First-principles data

| Crystal | Space group | measured | Method | Result |
|---|---|---|---|---|
| L12 CrPt3 | Pm-3m | saturation moment per atom 0.63 μB (spontaneous magnetization) | r2SCAN+SOC | net magnetic moment 0.8 μB/atom |
| rhombohedral YOF | R-3m | - | DFT-PBEsol | highest zone-centre vibration of the computed cell 563.5 cm⁻¹ |
| BaNiCuSi | P-6m2 | - | PET-OMat-S (machine-learned potential) | formation energy -0.3 eV/atom |
| CdZn₄S₅ | R3m | - | SevenNet-l3i5 (machine-learned potential) | formation energy -0.8 eV/atom |